Calculated properties

anatase TiO2 (space group I41/amd), +1.5% shear strain between [001] and [110] by GGA-PBEsol => ΔE vs. the undeformed cell 0.371 meV per atom, τ_shear 0.685 GPa
LaIn3As2 (space group P-3m1) by r²SCAN => V/N 25.0 A^3/atom
Mg2HfAl (space group P4/mmm) by r²SCAN => density of electronic states g(E) within roughly 0.2 eV on either side of the Fermi level 0.400 states/eV per atom, Fermi-surface average of v_F 5.695 10⁵ m/s
Ti2PdFe (space group P4/mmm) by MACE-MPA-0 (machine-learned potential) => bulk elastic modulus 159 GPa
Mg3Cd5S7Te (space group Cm) by GW (G₀W₀@r2SCAN) => theoretical direct band gap 2.732 eV, 50th-percentile optical transition energy 7.296 eV
GaAl3P2Sb2 (space group Amm2), -3% uniaxial strain along [001], other dimensions held by r²SCAN => electron effective mass 0.22 m_e
BiYK2S4 (space group P2/m) by HSE => theoretical direct band gap 2.993 eV
ReO3-type tungsten(VI) oxide, at 20 gigapascals by MS-B86bl (remark: doubtful) => electron effective mass 0.24 m_e [measured: WO3 (P21/c) at ambient pressure: electron mass = 0.9 m_e (298 K, approximate value)]
Sc2Ti3N4 (space group P-3m1) by SevenNet-0 (machine-learned potential) (remark: without LO-TO splitting) => maximum zone-center phonon frequency (no LO-TO splitting) 571 1/cm
Pt3Nb (space group Pmmn), +0.5% (100) biaxial strain by PET-MAD-S 1.6 (machine-learned potential) => V/N 15.8 A^3/atom [measured: unstrained Pt3Nb (P21/m): volume = 15.35 Å³/atom (diffraction)]
magnesium orthosilicate (space group P-3m1) by LAK => 50th-percentile optical transition energy 13.59 eV
AuCuBa4Sb2 (space group P4/mmm) by rSCAN => reciprocal of the direction-averaged inverse hole effective mass 0.167 m_e